DFT results

Within r2SCAN, tetragonal AlLa$_2$Si$_3$Zn$_4$ [P-4m2] is found to have an elastic constant C$_{11}$ of 129 GPa, an elastic constant C$_{12}$ of 52.9 GPa, an elastic constant C$_{13}$ of 66.4 GPa, an elastic constant C$_{33}$ of 140 GPa, an elastic constant C$_{44}$ of 59.2 GPa and an elastic constant C$_{66}$ of 51.4 GPa. Within r²SCAN+rVV10, cubic Bi$_2$CLa$_6$N [Fm-3m] is found to have a n(Bi 6s) per atom summed over filled states of 1.6, an occupied Bi 6s band center relative to the Fermi level of -11.21 eV, a n(Bi 6p) per atom summed over filled states of 3.6, an occupied Bi 6p band center relative to the Fermi level of -2.87 eV, a n(N 2p) per atom summed over filled states of 3.9 and an occupied N 2p band center relative to the Fermi level of -3.29 eV. hexagonal Cu$_5$Zn [P-62m] was studied in r2SCAN, where its K$_0$ equals 154 GPa. tetragonal Au$_3$Sb$_2$Sn [I4/mmm] was studied in r2SCAN, where its computed band gap with SOC equals 0.00 eV. monoclinic Al$_9$Ru$_2$ [P2$_1$/c] was studied in r2SCAN, where its zz component of the Ru electric-field-gradient tensor in its principal axis system equals -2.13 ×10²¹ V/m², its electric field gradient asymmetry η at the ruthenium nucleus equals 0.42, its Ru quadrupolar coupling magnitude equals 23.6 MHz and its maximum ruthenium nuclear quadrupole resonance (NQR) frequency equals 6.87 MHz. tetragonal AgNSc$_3$ [P4/mbm] was studied in r2SCAN, where its V/N equals 17.2 Å3/atom. Within r2SCAN, the 119Sn Mössbauer spectrum of tetragonal InSn$_2$ [I4/mmm] is found to have a tin isomer shift referenced to SnO$_2$ or CaSnO$_3$ of 2.93 mm/s, a quadrupolar splitting for Sn of 0.16 mm/s, a zz component of the Sn electric-field-gradient tensor in its principal axis system of -1.92 ×10²¹ V/m² and an electric field gradient asymmetry η at the tin nucleus of 0.00. PuGa2 [P6/mmm] was studied in r2SCAN, where its enthalpy of formation equals -0.54 eV atom⁻¹. Measurements on PuGa2 (P6/mmm) find a formation enthalpy of -0.6562 eV/atom (solution calorimetry). Within r2SCAN, NbV2W [P4/mmm] is found to have a mean net atomic charge of Nb from Bader analysis of -0.05 e, a mean net atomic charge of V from Bader analysis of 0.48 e and a mean net atomic charge of W from Bader analysis of -0.91 e. monoclinic AgAs$_2$ [P2$_1$/c] was studied in r2SCAN, where its B/G equals 2.52, its longitudinal wave speed c$_L$ equals 3.72 km/s, its transverse speed of sound equals 1.89 km/s, its mean acoustic wave velocity equals 2.12 km/s, its Debye temp. equals 223 K and its minimal lattice thermal conductivity (k$_{min}$) equals 0.52 W m-1 K-1. orthorhombic Ir$_2$NbTi$_3$ [Cmmm] was studied in r2SCAN, where its plasma frequency equals 4.27 eV, its rms electron group velocity at E$_F$ equals 4.87 ×10⁵ m/s, its λ × ρ$_0$ equals 14.0 ×10⁻¹⁶ Ω m², its lowest plasma frequency ω$_p$ equals 3.38 eV, its plasma frequency along the direction where it is highest equals 4.94 eV and its ρλ product along the best axis equals 9.88 ×10⁻¹⁶ Ω m². Within r²SCAN+rVV10 shifted to the HSE06 gap, hexagonal Mo$_3$Se$_2$Te$_6$W [P-6m2] is found to have a zero-frequency electronic refractive index of 3.84, an ε$_{inf}$ of 14.7, a real part of the complex refractive index at 589 nm of 4.65, a static electronic birefringence of 0.796, a 589 nm birefringence of 1.099 and a direct absorption onset at α = 1 μm⁻¹ of 1.42 eV.